{"formula": "Si", "xc": "GFN1-xTB (tight binding)", "remark": "without LO-TO splitting", "ω_max(Γ) [cm^-1]": 440, "experiment": "highest zone-centre phonon = 520 cm⁻¹ (Raman scattering)"}
{"formula": "bismuth iridium aluminum oxide (Bi2IrAlO6)", "sg": "P4/mmm, no. 123", "xc": "PBEsol", "remark": "without LO-TO splitting", "ω_max(Γ) [cm^-1]": 753}
{"formula": "tungsten chromium nitride (W7CrN8)", "sg": "P3m1, no. 156", "xc": "SevenNet-l3i5 (machine-learned potential)", "remark": "without LO-TO splitting", "ω_max(Γ) [cm^-1]": 605}
{"formula": "Ge5SiN8", "sg": "I-4", "xc": "PBEsol", "remark": "without LO-TO splitting", "ω_max(Γ) [cm^-1]": 865}
{"formula": "SiC", "sg": "P6_3/mmc, no. 194", "case": "at 8 GPa", "xc": "r2SCAN+rVV10", "remark": "without LO-TO splitting", "ω_max(Γ) [cm^-1]": 1069, "experiment": "SiC (3-layer polytype, F-43m) at ambient pressure: highest zone-centre phonon = 795 cm⁻¹ (Raman)"}
{"formula": "indium nitride (InN)", "xc": "PBE", "remark": "without LO-TO splitting", "ω_max(Γ) [cm^-1]": 539, "experiment": "InN (F-43m): highest zone-centre phonon = 457 cm⁻¹ (film, Raman scattering)"}
{"formula": "cesium copper iodide (CsCu2I3)", "sg": "Cmcm, no. 63", "xc": "PBEsol", "remark": "without LO-TO splitting", "ω_max(Γ) [cm^-1]": 158}
{"formula": "CdZnO2", "sg": "P-4m2", "case": "+0.75% uniaxial strain along [100]", "xc": "PBEsol", "remark": "without LO-TO splitting", "ω_max(Γ) [cm^-1]": 492}